Calculated properties

## Zr$_{5}$Sn$_{3}$ (space group P6$_{3}$/mcm, no. 193)
DFT (r2SCAN) results
cell volume per atom: 22.8 Å³/atom

## Zn$_{2}$Sn$_{2}$AsP$_{3}$ (space group C2, no. 5), (30-1) facet
DFT (r2SCAN) results
surface energy: 0.82 J m-2

## InRuO$_{4}$ (space group P2$_{1}$/c, no. 14)
hybrid DFT (HSE06) results
theoretical energy gap: 1.76 eV

## Hf3TiN4 (space group R-3m)
DFT (r2SCAN) results
surface energy γ of the lowest-energy face in its most stable termination at the nitrogen-rich limit: 1.53 J m-2

## Sc6AsSe5 (space group C2/m), (10-1) surface
DFT (r2SCAN) results
workfunction: 3.08 eV

## Y$_{3}$MoO$_{6}$ (space group R-3, no. 148), (11-20) facet
DFT (r2SCAN) results
surface energy: 1.44 J m-2

## HfZrN$_{2}$ (space group R-3m, no. 166), (10-14) facet
DFT (r2SCAN) results
remark: on (10−14), O next to Zr, H to N and Zr
DFT-r2SCAN reaction barrier for H$_{2}$O dissociation from the adsorbed molecular precursor: 0.24 eV
transition-state energy E$_{TS}$ for dissociative adsorption of H$_{2}$O (r²SCAN): -0.459 eV

## pyrite-type SnO2 (space group Pa-3)
r²SCANh results
cell volume per atom: 10.9 Å³/atom
observed: SnO2 (P42/mnm): volume 11.97 Å³/atom (diffraction)

## AcSi$_{2}$ (space group I4$_{1}$/amd, no. 141)
DFT (r2SCAN) results
cell volume per atom: 23.9 Å³/atom

## Na$_{2}$Au$_{3}$Bi$_{5}$ (space group Cmc2$_{1}$, no. 36)
HSE06 with spin-orbit coupling results
theoretical energy gap: 0.00 eV

## Co14Ni (space group P42/mnm), interstitial C
DFT (r2SCAN) results
binding energy for single-C insertion: -1.59 eV
volume occupied by a single inserted C atom: 6.2 Å^3
difference in total cell magnetic moment (with minus without one interstitial C atom): -1.16 Bohr magnetons

## K$_{2}$TlGdI$_{6}$ (space group C2, no. 5)
an estimate of Ce³⁺'s light (PBEsol ΔSCF and a learned potential's force constants, scaled to measurement) results
predicted energy of the 5d–4f luminescence of Ce³⁺: 3.26 eV